Simulation summary

## B2 PdCu (space group Pm-3m)
PBEsol results
resistivity at 300 K: 4.4 μΩ cm
expt.: resistivity 5.48 μΩ cm (polycrystal, 295 K, resistometry)

## Ti3C2Ga (space group P63/mmc)
PBEsol results
resistivity at 300 K: 17.4 μΩ cm

## V6C3N2 (space group C2/m)
PBEsol results
resistivity at 300 K: 36.8 μΩ cm

## VNi6In (space group P4/mmm)
PBEsol results
remark: doubtful
resistivity at 300 K: 15.4 μΩ cm

## Ta2W2Ti (space group I4mm)
r2SCAN results
resistivity at 300 K: 31.7 μΩ cm

## RuPtAgAl3 (space group Amm2)
PBEsol results
resistivity at 300 K: 39.8 μΩ cm

## TiTaCu (space group P4/nmm), on the lattice of TiWCu
r2SCAN results
resistivity at 300 K: 22.3 μΩ cm

## TiRuRhMg (space group F-43m), on the lattice of TiRuRhIn
PBEsol results
resistivity at 300 K: 14.3 μΩ cm

## Zr2GaC (space group P63/mmc)
r2SCAN results
remark: doubtful
resistivity at 300 K: 29.3 μΩ cm

## TiHf2B6 (space group P6/mmm), fixed ScHf2B6 cell
r2SCAN results
resistivity at 300 K: 7.2 μΩ cm

## Pt2CuZn (space group Cmmm)
PBEsol results
resistivity at 300 K: 4.2 μΩ cm

## Ba2SrZn2 (space group P-3m1)
r2SCAN results
resistivity at 300 K: 100.7 μΩ cm

## WTi5C4Si2 (space group P3m1)
PBEsol results
resistivity at 300 K: 22.2 μΩ cm

## PtAg3 (space group P6_3/mmc)
PBEsol results
resistivity at 300 K: 2.7 μΩ cm

## ZrVCSi (space group P-3m1)
r2SCAN results
resistivity at 300 K: 32.7 μΩ cm

## CaYRu2Si2 (space group P4mm)
PBEsol results
resistivity at 300 K: 43.6 μΩ cm

## SrCa3Rh (space group Pm-3m)
r2SCAN results
resistivity at 300 K: 16.4 μΩ cm

## LaIr3Pt2 (space group P6/mmm)
PBEsol results
resistivity at 300 K: 29.2 μΩ cm

## Zr3IrRhNiAl3 (space group P-6)
r2SCAN results
resistivity at 300 K: 44.4 μΩ cm

## MgYSc2O (space group P4/mmm)
r2SCAN results
resistivity at 300 K: 35.0 μΩ cm

## YZr2B6 (space group P6/mmm)
r2SCAN results
resistivity at 300 K: 8.0 μΩ cm

## VTa3 (space group P4/mmm), fixed VW3 cell
PBEsol results
resistivity at 300 K: 12.7 μΩ cm

## Ta2MoSi (space group Ama2)
PBEsol results
resistivity at 300 K: 79.4 μΩ cm

## HfTiGaC (space group P-3m1)
r2SCAN results
resistivity at 300 K: 18.3 μΩ cm

## ScAgGaSn (space group Pmmm)
PBEsol results
resistivity at 300 K: 14.5 μΩ cm

## LaNiGa3 (space group I4mm)
PBEsol results
resistivity at 300 K: 23.1 μΩ cm

## ZrTa5C6 (space group P-3m1)
r2SCAN results
resistivity at 300 K: 25.1 μΩ cm

## ordered ZrNiGe0.5Si0.5 (space group P4mm), fixed Nb2Ni2GeSi cell
r2SCAN results
resistivity at 300 K: 27.6 μΩ cm

## PdAg3 (space group Pm-3m)
PBEsol results
resistivity at 300 K: 2.0 μΩ cm

## TaPdGe2 (space group P4/nmm), on the lattice of TaCuGe2
r2SCAN results
resistivity at 300 K: 49.3 μΩ cm

## Ca4AgZn (space group P4/mmm)
r2SCAN results
resistivity at 300 K: 17.9 μΩ cm

## ScRhIn5 (space group P4/mmm)
r2SCAN results
resistivity at 300 K: 15.3 μΩ cm